DFT results

- BInPSb (space group P222₁): PBEsol+D3(BJ) (remark: doubtful: it includes the strain energy of another functional's geometry) formation energy 0.27 eV/atom
- HfGeSeTe3 (space group Cmc21), at 2 GPa: r2SCAN+D3(BJ) lattice constant a 3.893 Å, lattice constant b 15.92 Å, lattice constant c 10.41 Å, density 7.337 g/cm³, mean distance to the nearest neighbour 2.639 Å, shortest distance from Hf to its first shell of neighbours 2.738 Å
- F₃V (space group C2/m): rVV10 formation energy -2.88 eV/atom [expt.: F3V (R-3c): formation enthalpy -1263 kJ/mol (quoted experimental enthalpy)]
- Ba₂BiKO₅ (space group Immm), (010)-plane biaxial strain: -1%: DD-RSH-CAM theoretical band gap 4.60 eV
- Ag₃Ga₂Te₆Tl (space group I-4): DFT-r2SCAN formation energy -0.28 eV/atom
- AlCo₂Mo (space group Fm-3m), ferromagnetic alignment: DFT-r2SCAN magnetic moment 0.74 μB/atom
- O₂Pr₂Te (space group P-3m1): MS-B86bl volume 21.2 Å³/atom [expt.: O2Pr2Te (I4/mmm): volume 21.16 Å³/atom (diffraction)]
- As₂SSe₂ (space group R-3m), -1.2% uniaxial deformation along [11-20]: HSE06+D3 lattice constant c 27.96 Å, density 5.188 g/cm³, mean distance to the nearest neighbour 2.593 Å, shortest distance from Se to its first shell of neighbours 2.573 Å, longest distance from Se to its first shell of neighbours 2.586 Å, mean transverse strain 0.325 %
- Ir₇Ni₂ (space group P-31m): DFT-HSE06 volume 13.3 Å³/atom
- Al3N2As (space group I-4m2): TM volume 13.6 Å³/atom
- Mo₃O₁₆WZr₂ (space group P1), (001)-plane biaxial strain: -1%: DFT-HSE06 theoretical smallest direct gap 4.471 eV
- Fe₂In₃Y₄ (space group P2/m): MS-B86bl magnetic moment 0.34 μB/atom
- LiAg2TlSe2 (space group P-3m1): PET-OMat-S (machine-learned potential) volume 23.5 Å³/atom
- FeCo2Ir2ZnGa2 (space group Imma): DFT-PBEsol volume 12.4 Å³/atom
- YRuIn5 (space group P4/mmm): PET-OMat-S (machine-learned potential) shear modulus (Hill average) 32.92 GPa, Young's modulus (Hill average) 85.63 GPa, elastic constant C11 118.3 GPa, elastic constant C12 43.22 GPa, elastic constant C13 53.30 GPa, elastic constant C33 108.0 GPa
- TaNbI6Br2 (space group C2), +1.5% uniaxial strain along [010]: DFT (LDA) (remark: doubtful) hole mass (harmonic mean over directions) 0.863 m_e